Computed values

| compound | symmetry | system | experimental value | functional | remark | result |
|---|---|---|---|---|---|---|
| Cr2TeO6 | P42/mnm | +1.5% biaxial strain in the (001) plane | - | LDA+U | not the ground state | total magnetic moment per atom 0.67 μ_B/atom |
| WC-type WN | - | +2% (0001) biaxial strain | unstrained WN (P-6m2): volume = 10.23 Å³/atom (diffraction) | DFT (LDA) | - | volume 10.1 Å3/atom |
| MgZn₃O₄ | P3m1 | - | - | DFT-PBEsol | - | lowest optical-branch frequency at the BZ center (negative for an imaginary mode) 77.56 1/cm |
| NaH₆TeO₆F | R3 | ε_[0001] = -0.8%, uniaxial | - | DFT-PBE | doubtful | hole effective mass (harmonic mean over directions) 6.088 m₀ |
| GaAlPSb | Pmm2 | - | - | DFT (LDA) | without LO-TO splitting | highest phonon wavenumber at q = 0 (without LO–TO splitting) 406 1/cm |
| Ge₂SSe | - | sheet, uniaxial ε = +4% along the shortest lattice translation | - | DFT-PBEsol | - | conduction band minimum below the vacuum level 3.63 eV |
| IrNi₇Ge₂Si₆ | Pm | - | - | DFT-PBE | - | volume 12.9 Å3/atom |
| Zr₃TiO₈ | I4̄2m | +1.5% (001) biaxial strain | - | r²SCANh | - | computed VBM–CBM gap 4.64 eV |
| Hf₂ZrSe₅Te | Cm | under biaxial strain of +3% in the (100) plane, other dimensions fixed | - | optB88-vdW | - | strain energy per atom 13.21 meV per atom; direction-averaged in-plane stress σ_ip (positive for tension) 2.518 GPa |
| tetragonal WSi₂ | - | ε_[100] = -1%, uniaxial | unstrained WSi2 (C11b, I4/mmm): a = 3.2, c = 7.81 Å; unstrained WSi2 (I4/mmm): density = 9.86 g/cm³ | DFT-PBEsol | - | c 7.829 Å; crystallographic density D_x 9.990 g/cm3; average nearest-neighbor distance 2.596 Å; smallest first-neighbour distance of silicon 2.593 Å; longest Si–neighbour distance in the first coordination sphere 2.618 Å; mean lateral strain ε_lat 0.198 % |
| In2GaAlN4 | Pm | - | - | DFT-PBE | - | unit cell dimension a 5.469 Å; b-axis length 3.350 Å; c 5.865 Å; crystallographic density D_x 5.909 g/cm3; average nearest-neighbor distance 1.991 Å; lattice parameter β (conventional cell) 90.07 ° |
| PdNiIn₃ | P3m1 | ε_[112̄0] = +0.75%, uniaxial | - | MACE-MPA-0 (machine-learned potential) | - | strain energy per atom 0.317 meV per atom; uniaxial stress (+ tensile, − compressive) 0.697 GPa |